Computed values

With PET-MAD-S 1.6+D3(BJ) (machine-learned potential), we obtain for H3SeBr (space group R3m) (remark: doubtful: it relaxed to a cell whose proportions differ from the given one's by over 8%) a mean atomic volume of 16.3 A^3/atom.
Calculations on Ruddlesden-Popper Sr3Fe2O6 (space group I4/mmm) with DFT-PBEsol (remark: not the ground state) yield a mean atomic volume of 13.2 A^3/atom.
With SevenNet-0 (machine-learned potential), we obtain for MgLu2Ni9 (space group R3m) a mean atomic volume of 13.5 A^3/atom.
Calculations on ordered SrPtSb1.5As0.5 (space group Amm2) with DFT-r2SCAN yield a mean atomic volume of 25.6 A^3/atom.
Calculations on ordered Ta0.75Nb0.25CrB2 (space group Cm) with DFT-PBEsol yield a mean atomic volume of 9.7 A^3/atom.
Calculations on PtPd8 (space group I4/mmm) with EAM (force field) yield a mean atomic volume of 14.7 A^3/atom.
With DFT-HSE06, we obtain for Mg2Hg2Zn3S7 (space group Cm) a mean atomic volume of 22.3 A^3/atom.
With PET-OMAD-S (machine-learned potential), we obtain for CaY2Zn2 (space group P4/mbm) a mean atomic volume of 24.8 A^3/atom.
With PET-OMat-S (machine-learned potential), we obtain for HoAuPb (space group F-43m) a mean atomic volume of 26.4 A^3/atom. In experiments on it, the volume is 25.27 Å³/atom (diffraction).
Calculations on Li3TaO4 (space group C2/m) with DFT-PBEsol yield a mean atomic volume of 9.3 A^3/atom. As measured, Li3TaO4 (C2/c) has a volume of 9.43 Å³/atom (293 K, diffraction).
With DFT-PBEsol, we obtain for NaCl-type YS a mean atomic volume of 20.3 A^3/atom. In experiments on it, the volume is 20.65 Å³/atom (diffraction).
With DFT-r2SCAN, we obtain for Ti3Ni4Bi4 (space group I-42m) a mean atomic volume of 19.6 A^3/atom.
With DFT-PBEsol, we obtain for FrCuO2 (space group Cmcm) a mean atomic volume of 22.4 A^3/atom.
With HSE06+D3, we obtain for ordered ReS0.5Te1.5 (space group P-1) a mean atomic volume of 23.5 A^3/atom.
Calculations on Pd3PtZn2 (space group P4/mmm) with DFT-HSE06 yield a mean atomic volume of 14.4 A^3/atom.
With DFT-PBEsol, we obtain for TiNi4P2 (space group P42/mnm) a mean atomic volume of 11.4 A^3/atom.